Formula  Symmetry  System  Method  Result  observed
MgN$_2$Zr  R-3m  biaxially strained by -2% in the (0001) plane  GGA-PBEsol  calculated band-gap energy 0.81 eV  -
Hf$_3$Rh  Fm-3m  lattice parameters set to Nb$_3$Rh values  r²SCAN  electronic DOS in a window of about ±0.2 eV centered on the Fermi energy 1.026 states/eV per atom; average v$_F$ 4.488 10⁵ m/s; intraband plasma frequency ω$_p$ (isotropic average) 6.332 eV; direction-averaged ρλ 6.531 10⁻¹⁶ Ω m²  -
Pd2In3  P-3m1  -  GGA-PBEsol  heat of formation -0.50 eV/atom  formation enthalpy -0.5908 eV/atom (300 K, high-temperature direct drop calorimetry)
CdHg$_2$S$_4$Zn  P3m1  -  PET-OMAD-S (machine-learned potential)  heat of formation -0.43 eV/atom  -
niobium hemicarbide  Pnnm  -  GGA-PBEsol  electronic DOS in a window of about ±0.2 eV centered on the Fermi energy 0.458 states/eV per atom; intraband plasma frequency ω$_p$ (isotropic average) 4.081 eV; direction-averaged ρλ 13.48 10⁻¹⁶ Ω m²; relative energy vs. the P-3m1 polymorph -13.30 meV per atom  -
ZrTa2B  C2/m  -  GGA-PBEsol  electronic DOS in a window of about ±0.4 eV centered on the Fermi energy 0.715 states/eV per atom; highest Gamma-point phonon wavenumber of the calculated cell 710.2 cm^-1  -
ordered Si$_{0.5}$Ge$_{0.1}$Sn$_{0.4}$  R3m  P = 1 GPa  r²SCAN  relative volume variation -1.464 %  -
AlInS$_3$  C2/m  -  rVV10  lowest optical-branch frequency at the BZ center (negative for an imaginary mode) 47.35 cm^-1  -
AlAs$_3$Ga$_3$P  Pmm2  uniaxially strained by -0.75% along [010]  LDA  elastic strain energy 0.477 meV per atom; stress along the uniaxial loading direction (positive for tension) -0.918 GPa  -
BiBr$_3$I$_3$Na$_2$Tl  P1  -  PET-OMat-S (machine-learned potential)  G$_H$ 3.04 GPa; E$_{VRH}$ 8.35 GPa; highest Gamma-point phonon wavenumber of the calculated cell 140.9 cm^-1; enthalpy of mixing ΔH$_{mix}$ from the R3 end members Na$_2$TlBiI$_6$ and Na$_2$TlBiBr$_6$ 10.18 meV per atom; Poisson's ratio (Voigt–Reuss–Hill average) 0.375; longitudinal acoustic velocity (polycrystalline average) 1.837 km/s  -
BrErS  Pmmn  -  rVV10  magnetic moment 1.00 μ_B/atom  -
Rb3SbF6  R3  -  PBEsol+D3  cell volume per atom 20.4 A^3/atom  -
2H-SnS2  P-3m1  +0.8% uniaxial strain along [11-20]  HSE06+D3(BJ)  calculated minimum direct energy gap 2.849 eV; elastic strain energy 0.558 meV per atom; stress along the uniaxial loading direction (positive for tension) 1.034 GPa  unstrained SnS2 (CdI2 type (C6), P-3m1): smallest direct gap 2.88 eV (direct transition, optical absorption)
lead metastannate  Cmcm  -  r²SCAN  calculated minimum direct energy gap 2.628 eV  PbSnO3 (Fd-3m): band gap 2.8 eV (powder, UV-vis diffuse reflectance)
Pb4CdSTe4  R-3m  -  B3PW91  calculated minimum direct energy gap 1.383 eV  -
BaO$_6$PtSe  P312  -  GW (G0W0 from HSE06)  calculated band-gap energy 4.74 eV  -